DFT results

Crystal; Space group; Case; Theory; Remark; Result; experiment
trigonal HfTiAsSb; P3m1, No. 156; ordered, space group P3m1, 12% unlike pairs; r2SCAN meta-GGA; -; "near-Fermi-level density of states (DOS, window half-width ≈ 0.4 eV) 0.554 states/eV per atom; relative energy vs. P63mc ordering -57.11 meV atom⁻¹"; -
triclinic C12H8Br2AuN4; P-1, No. 2; -; optB88-vdW; doubtful: the average over energy may be far from the value at the Fermi level itself, and can even change the other way; near-Fermi-level density of states (DOS, window half-width ≈ 0.4 eV) 0.105 states/eV per atom; -
Ge5Si7C4; Pm; at 5 GPa; revTPSS; -; near-Fermi-level density of states (DOS, window half-width ≈ 0.4 eV) 0.101 states/eV per atom; -
orthorhombic Sr4In2Au6Sn3Ge5; Fmm2, No. 42; -; DFT (PBEsol); -; near-Fermi-level density of states (DOS, window half-width ≈ 0.4 eV) 0.289 states/eV per atom; -
orthorhombic Nb6V5Ni; Immm, No. 71; -; HISS; -; near-Fermi-level density of states (DOS, window half-width ≈ 0.4 eV) 0.735 states/eV per atom; -
monoclinic MnRh2SeO8; P2/m, No. 10; in the MnRh2TeO8 lattice; DFT (PBEsol); -; "near-Fermi-level density of states (DOS, window half-width ≈ 0.4 eV) 0.483 states/eV per atom; spin polarization near EF 22.17 %; maximum local spin moment 2.395 Bohr magnetons"; -
orthorhombic Ti3Ni5Al4; Pmm2, No. 25; -; BEEF-vdW; -; near-Fermi-level density of states (DOS, window half-width ≈ 0.4 eV) 0.793 states/eV per atom; -
trigonal HfSn3S5Te3; P3m1, No. 156; -; mBEEF; -; near-Fermi-level density of states (DOS, window half-width ≈ 0.4 eV) 0.219 states/eV per atom; -
monoclinic Ti2Mo2Se3Te5; Cm, No. 8; pressure: 8 GPa; r²SCAN+rVV10; -; near-Fermi-level density of states (DOS, window half-width ≈ 0.4 eV) 0.619 states/eV per atom; -
orthorhombic LaSbS; Pmmn, No. 59; in the LaAsS lattice; vdW-DF3-opt2; doubtful; near-Fermi-level density of states (DOS, window half-width ≈ 0.4 eV) 0.102 states/eV per atom; -
cubic RbFeCl3; Pm-3m, No. 221; -; DFT-LDA; -; "near-Fermi-level density of states (DOS, window half-width ≈ 0.4 eV) 0.852 states/eV per atom; maximum local spin moment 3.201 Bohr magnetons"; RbFeCl3 (P63/mmc): ordered moment = 2 μB (for Fe, 1.6 K, neutron powder diffraction)
D03 triiron silicide; -; ferromagnetic; DFT (PBEsol); -; "near-Fermi-level density of states (DOS, window half-width ≈ 0.4 eV) 0.921 states/eV per atom; spin polarization near EF 15.95 %; maximum local spin moment 2.468 Bohr magnetons"; Fe3Si (DO3, Fm-3m): ordered moment = 2.3 μB (for Fe, B site, neutron diffraction)
monoclinic Sc6Bi2SbS3; C2/m, No. 12; -; HSE06 hybrid DFT; -; near-Fermi-level density of states (DOS, window half-width ≈ 0.4 eV) 0.383 states/eV per atom; -
rhombohedral BaCoC2O6; R-3m, No. 166; spin polarization neglected; v2-sregTM; -; near-Fermi-level density of states (DOS, window half-width ≈ 0.4 eV) 0.247 states/eV per atom; -
tetragonal Ta2Ag9Ni; P4/mmm, No. 123; -; HISS; -; "near-Fermi-level density of states (DOS, window half-width ≈ 0.4 eV) 0.352 states/eV per atom; spin polarization near EF -8.77 %"; -
trigonal V2Ta4C3N3; P3m1, No. 156; -; MS-PBEl; -; near-Fermi-level density of states (DOS, window half-width ≈ 0.4 eV) 0.572 states/eV per atom; -
tetragonal Ta8GaP3; P422, No. 89; -; GAM; -; near-Fermi-level density of states (DOS, window half-width ≈ 0.4 eV) 0.528 states/eV per atom; -
tetragonal FeCu12In3; P4/mmm, No. 123; -; HSE06 hybrid DFT; doubtful: the run may have ended in a false, metastable or unconverged electronic or spin state; "near-Fermi-level density of states (DOS, window half-width ≈ 0.4 eV) 0.258 states/eV per atom; spin polarization near EF -13.05 %; maximum local spin moment 3.066 Bohr magnetons"; -
GeSc2S2Te2; Pmm2; -; DFT-LDA; -; near-Fermi-level density of states (DOS, window half-width ≈ 0.4 eV) 0.124 states/eV per atom; -
trigonal CoNiV2Sb4; P-3m1, No. 164; -; r2SCAN meta-GGA; -; near-Fermi-level density of states (DOS, window half-width ≈ 0.4 eV) 0.747 states/eV per atom; -
monoclinic VSn3S5Se3; Cm, No. 8; -; optB88-vdW; -; "near-Fermi-level density of states (DOS, window half-width ≈ 0.4 eV) 0.461 states/eV per atom; spin polarization near EF 52.39 %; maximum local spin moment 1.144 Bohr magnetons"; -
tetragonal PtPdSb4; P4/mmm, No. 123; -; r2SCAN meta-GGA; -; near-Fermi-level density of states (DOS, window half-width ≈ 0.4 eV) 0.309 states/eV per atom; -
tetragonal U2RuGa8; P4/mmm, No. 123; +1.6% uniaxial strain parallel to [001]; HSE06 hybrid DFT; not the ground state; "near-Fermi-level density of states (DOS, window half-width ≈ 0.4 eV) 0.316 states/eV per atom; spin polarization near EF -3.12 %"; -
Ba8Cu3Au3Zn2; P1; -; r²SCAN+D3(BJ)-ATM; -; near-Fermi-level density of states (DOS, window half-width ≈ 0.4 eV) 0.756 states/eV per atom; -
trigonal CoAu2SnIn; P3m1, No. 156; magnetic moments reversed on every other (10-10) plane; DFT (PBEsol); -; "near-Fermi-level density of states (DOS, window half-width ≈ 0.4 eV) 0.721 states/eV per atom; maximum local spin moment 0.748 Bohr magnetons; energy relative to the ferromagnetically initialized state 3.31 meV per Co atom"; -
monoclinic TaNbVWTe8; Cm, No. 8; (100) in-plane biaxial strain of +3%; HSE06 hybrid DFT; -; "near-Fermi-level density of states (DOS, window half-width ≈ 0.4 eV) 0.274 states/eV per atom; spin polarization near EF -0.17 %; maximum local spin moment 2.041 Bohr magnetons"; -
monoclinic CoRu5Sn6; C2/m, No. 12; -; DFT-LDA; -; "near-Fermi-level density of states (DOS, window half-width ≈ 0.4 eV) 1.166 states/eV per atom; spin polarization near EF -15.38 %; maximum local spin moment 0.891 Bohr magnetons"; -
tetragonal Ba2CoPtN; P4/mmm, No. 123; pressure: 6 GPa; HSE06 hybrid DFT; -; "near-Fermi-level density of states (DOS, window half-width ≈ 0.4 eV) 0.094 states/eV per atom; maximum local spin moment 1.685 Bohr magnetons"; -
hexagonal Ru3GaGe2; P6_3/mmc, No. 194; -; r²SCAN+SOC; -; near-Fermi-level density of states (DOS, window half-width ≈ 0.4 eV) 1.135 states/eV per atom; -
Pt5Se6Te4; P-3m1; -; rVV10; -; "near-Fermi-level density of states (DOS, window half-width ≈ 0.4 eV) 0.395 states/eV per atom; shear modulus (VRH average) 30.78 GPa; isotropic Young's modulus in the Voigt–Reuss–Hill (VRH) scheme 78.31 GPa; elastic stiffness coefficient c11 148.9 GPa; elastic stiffness coefficient c12 51.68 GPa; elastic stiffness coefficient c13 37.92 GPa"; -
orthorhombic NbCo5; Cmmm, No. 65; magnetic moments reversed on every other (100) plane; r2SCAN meta-GGA; -; "near-Fermi-level density of states (DOS, window half-width ≈ 0.4 eV) 1.209 states/eV per atom; maximum local spin moment 1.436 Bohr magnetons"; -
BaAg2SnSe4; P-42c; -; r2SCAN meta-GGA; doubtful: the cell's symmetry or starting geometry may have kept it from a lower structure; "near-Fermi-level density of states (DOS, window half-width ≈ 0.4 eV) 0.340 states/eV per atom; relative energy vs. I-42m ordering 146.1 meV atom⁻¹"; -